LDA gives cubic CoVSi (F-43m, #216) an average electron effective mass of 0.31 m0.
r2SCAN gives monoclinic GaAlIn2N3As (Cm, #8) a V/N of 15.8 Å3/atom.
PET-OMat-S (machine-learned potential) predicts that orthorhombic ZnNiRuY2 (Imm2, #44) (remark: without LO-TO splitting) has a top zone-centre optical mode of 201 cm⁻¹.
v2-sregTM gives tetragonal Al2CS (P-4m2, #115) an average electron effective mass of 0.28 m0.
PBEsol predicts that tetragonal Na3KTe2 (P-4m2, #115) has a low-frequency dielectric constant of 8.0.
PBEsol gives monoclinic In2Ge (C2/m, #12) an avg. NN distance at the Ge site (12 neighbors) of 3.168 Å.
PBEsol gives Sc2SbAsSe6 (Pm) an average electron effective mass of 0.81 m0.
PET-OMat-S (machine-learned potential) gives NiCo2Pd (P4mm) a min. optical phonon freq. at Γ (imag. as negative) of 119.2 cm⁻¹.
MS-PBEl gives trigonal TlSiO3 (P-31m, #162) a DOS within ~0.2 eV of EF of 0.050 states/eV per atom.
MACE-MPA-0 (machine-learned potential) gives hexagonal SnZr2N (P63/mmc, #194) a V/N of 17.4 Å3/atom.
r2SCAN predicts that cubic Ru3ZrC (Pm-3m, #221) has a bulk resistivity at room temperature of 11.5 uOhm cm.
r2SCAN+D4 predicts that CdAsS2Br (C2/m) has a min. optical phonon freq. at Γ (imag. as negative) of -28.33 cm⁻¹.
HSE12+SOC gives BaMgGe (P4/nmm) a DOS within ~0.4 eV of EF of 0.064 states/eV per atom.
MACE-MPA-0 (machine-learned potential) gives monoclinic AuGeAs2 (C2/m, #12) (+3% biaxial (100) strain at constant perpendicular cell length) an energy relative to the unstrained structure of 15.09 meV atom⁻¹ and a half-trace of the in-plane stress tensor (compression negative) of 3.557 GPa.
r2SCAN predicts that tetragonal CuFeN (P4/nmm, #129) (under 12 GPa) has a magnetic moment of 1.14 μB per atom.
rVV10 gives rhombohedral Zr3Te5Se (R3, #146) (remark: without LO-TO splitting) a top zone-centre optical mode of 210 cm⁻¹.
LDA gives trigonal strontium metatantalate (P-31m, #162) (at the lattice parameters of BaTa2O6) a theoretical Eg of 4.36 eV. In experiments on unstrained SrTa2O6 (orthorhombic, Pnma), the band gap is 4.4 eV.
HSE06 predicts that Mg3CdO4 (Pmmm) (-0.75% uniaxial strain along [100]) has a V/N of 10.3 Å3/atom.
r2SCAN predicts that VTiTaO6 (P42nm) has a maximum site-projected spin moment of 1.580 Bohr magnetons.
r2SCAN predicts that monoclinic Pd5Ta (P2/m, #10) has a unit cell dimension a of 3.948 Å, a b of 3.961 Å, a lattice constant c of 6.144 Å, a ρ of 13.01 g cm⁻³, an average nearest-neighbour interatomic distance of 2.720 Å and an average distance between Ta and its 12 nearest neighbours of 2.751 Å.
r2SCAN+D3(BJ) gives monoclinic CuC4N2H4Cl2 (C2/m, #12) (under 1.5 GPa) a unit cell dimension a of 11.58 Å, a b of 6.764 Å, a lattice constant c of 3.575 Å, a ρ of 2.567 g cm⁻³, an average nearest-neighbour interatomic distance of 1.373 Å and a shortest N nearest-neighbour distance of 1.334 Å. Measurements on CuC4N2H4Cl2 (C2/m) find a = 11.971, b = 6.849, c = 3.701 Å (single crystal, single-crystal X-ray diffraction, on the paper's own axes).
HSE06 gives monoclinic MoNb3W4 (Cm, #8) ((001) biaxial strain, ε = +1.5%) a theoretical Eg of 0.00 eV.
r2SCAN gives tetragonal ZnAlCu2Mg8 (P422, #89) (under uniaxial strain of +1% in the [001] direction) a V/N of 19.0 Å3/atom.
GFN1-xTB (tight binding) predicts that 3R-molybdenum diselenide (under uniaxial strain of +0.5% in the [1-100] direction) has a theoretical smallest valence-to-conduction band gap at the same k-point of 1.187 eV. When unstrained MoSe2 (P63/mmc) is measured, the smallest direct gap is 1.55 eV (single crystal, 300 K, A exciton transition energy, exciton binding not added, piezoreflectance).
G0W0+BSE predicts that trigonal SnGeHfO6 (P312, #149) has a BSE refractive index at 589 nm of 2.126.
r2SCAN gives TiPtAuCu (I-4m2) (remark: doubtful: the average over energy may be far from the value at the Fermi level itself, and can even change the other way) a DOS within ~0.2 eV of EF of 0.700 states/eV per atom and a Fermi-surface average of vF of 1.708 10⁵ m/s.
HSE06 predicts that orthorhombic lanthanum tantalate (Cmc21, #36) ((100) biaxial strain, ε = -1.5%) (remark: without LO-TO splitting) has a top zone-centre optical mode of 857 cm⁻¹. When unstrained LaTaO4 (P21/c) is measured, the highest zone-centre phonon is 832 cm⁻¹ (polycrystal, 97.5% dense, infrared reflectivity fit).
LDA predicts that CrB-type tantalum monoboride ((001) biaxial strain, ε = +0.8%) has a DOS within ~0.2 eV of EF of 0.217 states/eV per atom, a Fermi-surface average of vF of 6.549 10⁵ m/s, an energy relative to the unstrained structure of 2.732 meV atom⁻¹ and a half-trace of the in-plane stress tensor (compression negative) of 4.946 GPa.
HSE06 predicts that ErSc3In2N6 (P3m1) has a theoretical Eg of 0.00 eV.
PBEsol predicts that Hg2Zn3S2Te3 (R3m) (+4.5% shear strain between [1-100] and [11-20]) (remark: doubtful: differences from other cells or methods may come from unequal k-meshes, smearings or other settings) has a min. optical phonon freq. at Γ (imag. as negative) of 17.17 cm⁻¹.
WC predicts that orthorhombic Ag8VNb (Cmmm, #65) has a DOS within ~0.2 eV of EF of 0.612 states/eV per atom.
HSE06+D3 gives hexagonal ScSCl (P-6m2, #187) a theoretical Eg of 2.50 eV.